We ran DFT (PBE) on ErFe2Co6As5 in Pmmn and found that its lattice parameter along the a axis is 3.677 angstrom, its lattice constant b is 10.99 angstrom and its unit-cell edge length c is 9.558 angstrom. We ran DFT (PBEsol) on rhombohedral In2Ga3N5 in R3m (+1% equibiaxial strain in (0001)) and found that its lattice parameter along the a axis is 3.346 angstrom, its unit-cell edge length c is 40.76 angstrom, its mass per unit volume is 6.413 g/cm³, its mean nearest-neighbour distance is 1.996 angstrom, its distance from indium to the closest atom in its first coordination shell is 2.103 angstrom and its longest In–X distance (X = first-shell neighbor) is 2.171 angstrom. We ran DFT (PBE) on orthorhombic TiVSi2 in Cmmm (pressurized to 4 GPa) and found that its lattice parameter along the a axis is 3.449 angstrom, its lattice constant b is 4.206 angstrom, its unit-cell edge length c is 7.420 angstrom, its mass per unit volume is 4.782 g/cm³, its mean nearest-neighbour distance is 2.508 angstrom and its distance from titanium to the closest atom in its first coordination shell is 2.585 angstrom. We ran DFT (r2SCAN) on orthorhombic LiBiI4 in Imma (-1% equibiaxial strain in (001)) and found that its lattice parameter along the a axis is 8.545 angstrom, its lattice constant b is 8.758 angstrom, its unit-cell edge length c is 12.43 angstrom, its mass per unit volume is 5.165 g/cm³, its mean nearest-neighbour distance is 3.035 angstrom and its distance from bismuth to the closest atom in its first coordination shell is 3.066 angstrom. We ran DFT (PBEsol) on tetragonal HfSnC2O8 in I-4m2 (pressurized to 1.5 GPa) and found that its lattice parameter along the a axis is 6.416 angstrom, its unit-cell edge length c is 5.388 angstrom, its mass per unit volume is 6.727 g/cm³ and its mean nearest-neighbour distance is 1.520 angstrom. When triclinic CaGe2O5 (+1.5% uniaxial strain parallel to [010]) is calculated with DFT (PBE), the lattice parameter along the a axis is 5.478 angstrom, the lattice constant b is 5.678 angstrom, the unit-cell edge length c is 6.971 angstrom, the mass per unit volume is 4.636 g/cm³, the mean nearest-neighbour distance is 1.863 angstrom and the distance from oxygen to the closest atom in its first coordination shell is 1.775 angstrom. In the lab, CaGe2O5 (P-1) shows c = 6.862 Å (powder X-ray diffraction, on the paper's own axes). In the lab, unstrained CaGe2O5 (phase not stated) shows a density of 4.86 g/cm³. We ran DFT (r2SCAN) on zinc blende AlAs and found that its lattice parameter along the a axis is 5.676 angstrom, its mass per unit volume is 3.701 g/cm³, its mean nearest-neighbour distance is 2.458 angstrom, its distance from aluminum to the closest atom in its first coordination shell is 2.458 angstrom and its longest Al–X distance (X = first-shell neighbor) is 2.458 angstrom. When it is measured, a = 5.66 Å (298 K) and the density is 3.76 g/cm³ (zincblende, calculated from lattice parameter). We ran DFT (PBEsol) on rock salt HfC (pressurized to 15 GPa) and found that its lattice parameter along the a axis is 4.525 angstrom, its mass per unit volume is 13.66 g/cm³, its mean nearest-neighbour distance is 2.262 angstrom, its distance from carbon to the closest atom in its first coordination shell is 2.262 angstrom, its longest C–X distance (X = first-shell neighbor) is 2.262 angstrom and its dilatation ΔV/V is -5.154 %. Measurements on HfC (Fm-3m) at ambient pressure find a = 4.638 Å. Measurements on HfC (rock salt, Fm-3m) at ambient pressure find a density of 12.67 g/cm³ (theoretical density). When V3NiO4F4 in Ama2 is calculated with PBE+U, the lattice parameter along the a axis is 12.34 angstrom, the lattice constant b is 6.636 angstrom and the unit-cell edge length c is 6.679 angstrom. We ran DFT (PBEsol) on rhombohedral Ni4AuCuSn2 in R-3m (+4.5% equibiaxial strain in (0001)) and found that its lattice parameter along the a axis is 4.427 angstrom, its unit-cell edge length c is 20.33 angstrom, its mass per unit volume is 10.58 g/cm³, its mean nearest-neighbour distance is 2.495 angstrom, its distance from copper to the closest atom in its first coordination shell is 2.476 angstrom and its longest Cu–X distance (X = first-shell neighbor) is 2.678 angstrom. We ran DFT (PBEsol) on monoclinic TeSi3O8 in C2 and found that its lattice parameter along the a axis is 7.643 angstrom, its lattice constant b is 6.292 angstrom, its unit-cell edge length c is 7.800 angstrom, its mass per unit volume is 3.026 g/cm³, its mean nearest-neighbour distance is 1.649 angstrom and its conventional unit-cell parameter β is 96.13 deg. When HfNb2N3 in I4/mmm is calculated with DFT (r2SCAN), the lattice parameter along the a axis is 3.134 angstrom, the unit-cell edge length c is 13.57 angstrom, the mass per unit volume is 10.12 g/cm³ and the mean nearest-neighbour distance is 2.179 angstrom. When Ag2Cu3NiSn2 in R3m is calculated with DFT (PBE), the lattice parameter along the a axis is 4.470 angstrom, the unit-cell edge length c is 22.35 angstrom, the mass per unit volume is 9.052 g/cm³, the mean nearest-neighbour distance is 2.654 angstrom, the distance from tin to the closest atom in its first coordination shell is 2.703 angstrom and the longest Sn–X distance (X = first-shell neighbor) is 3.073 angstrom. We ran DFT (PBEsol) on orthorhombic VNbO4 in Cmmm (+1% equibiaxial strain in (001)) and found that its lattice parameter along the a axis is 6.637 angstrom, its lattice constant b is 6.729 angstrom, its unit-cell edge length c is 2.937 angstrom, its mass per unit volume is 5.262 g/cm³, its mean nearest-neighbour distance is 1.986 angstrom and its distance from niobium to the closest atom in its first coordination shell is 2.001 angstrom. We ran DFT (r2SCAN) on cubic CuIn5O8 in F-43m and found that its lattice parameter along the a axis is 9.087 angstrom, its mass per unit volume is 6.778 g/cm³, its mean nearest-neighbour distance is 2.126 angstrom, its distance from copper to the closest atom in its first coordination shell is 2.101 angstrom and its longest Cu–X distance (X = first-shell neighbor) is 2.101 angstrom. When trigonal Pt6GeSi2 in P31m is calculated with DFT (PBEsol), the lattice parameter along the a axis is 6.602 angstrom. We ran DFT (PBE) on TaNb2Fe9 in P63mc and found that its lattice parameter along the a axis is 4.773 angstrom and its unit-cell edge length c is 15.58 angstrom. When rhombohedral ScSbSe2Te in R3m (+1.5% uniaxial strain parallel to [1-100]) is calculated with PBE+D3(BJ), the lattice parameter along the a axis is 4.024 angstrom, the unit-cell edge length c is 28.50 angstrom, the mass per unit volume is 5.690 g/cm³, the mean nearest-neighbour distance is 2.790 angstrom, the distance from tellurium to the closest atom in its first coordination shell is 2.839 angstrom and the longest Te–X distance (X = first-shell neighbor) is 2.847 angstrom. When orthorhombic Pb2TiSnO6 in Pmm2 is calculated with DFT (PBE), the lattice parameter along the a axis is 4.034 angstrom, the lattice constant b is 8.003 angstrom, the unit-cell edge length c is 4.277 angstrom, the mass per unit volume is 8.141 g/cm³, the mean nearest-neighbour distance is 2.065 angstrom and the distance from oxygen to the closest atom in its first coordination shell is 1.761 angstrom. When cubic Be2C in Fm-3m is calculated with DFT (PBEsol), the lattice parameter along the a axis is 4.316 angstrom, the mass per unit volume is 2.482 g/cm³, the mean nearest-neighbour distance is 1.869 angstrom, the distance from carbon to the closest atom in its first coordination shell is 1.869 angstrom and the longest C–X distance (X = first-shell neighbor) is 1.869 angstrom. As measured, it has a = 4.33 Å (CaF2 type) and a density of 2.44 g/cm³ (X-ray). When Mn2Sb2Al2O9 in Pbam is calculated with PBE+U, the lattice parameter along the a axis is 7.709 angstrom, the lattice constant b is 8.439 angstrom and the unit-cell edge length c is 5.928 angstrom. We ran DFT (r2SCAN) on monoclinic Se in C2/m (pressurized to 4.5 GPa) and found that its lattice parameter along the a axis is 6.658 angstrom, its lattice constant b is 3.725 angstrom, its unit-cell edge length c is 5.179 angstrom, its mass per unit volume is 6.128 g/cm³, its mean nearest-neighbour distance is 2.626 angstrom and its distance from selenium to the closest atom in its first coordination shell is 2.606 angstrom. Measurements on Se (metallic, P3121) at ambient pressure find a density of 4.79 g/cm³ (298 K). When orthorhombic MoReS3Se in Pmm2 (-1.6% equibiaxial strain in (010)) is calculated with rev-vdW-DF2, the lattice parameter along the a axis is 3.109 angstrom, the lattice constant b is 12.64 angstrom, the unit-cell edge length c is 5.443 angstrom, the mass per unit volume is 7.100 g/cm³, the mean nearest-neighbour distance is 2.420 angstrom and the distance from selenium to the closest atom in its first coordination shell is 2.537 angstrom. We ran DFT (PBEsol) on rhombohedral PtCo3SnS2 in R-3m (+1.6% uniaxial strain parallel to [0001]) and found that its lattice parameter along the a axis is 5.151 angstrom, its unit-cell edge length c is 13.32 angstrom, its mass per unit volume is 9.030 g/cm³, its mean nearest-neighbour distance is 2.279 angstrom, its distance from cobalt to the closest atom in its first coordination shell is 2.141 angstrom and its longest Co–X distance (X = first-shell neighbor) is 2.141 angstrom.